| Formula | Symmetry | Theory | Calculated smallest direct gap [eV] | experiment |
|---|---|---|---|---|
| NaCaLuH6 (sodium calcium lutetium hydride) | P-6, #174 | PBEsol | 3.483 | - |
| NaTaO3 | Cmmm | HSE03 | 4.197 | NaTaO3 (Pnma): optical gap 4.0 eV (at room temperature, from the onset of optical absorption) |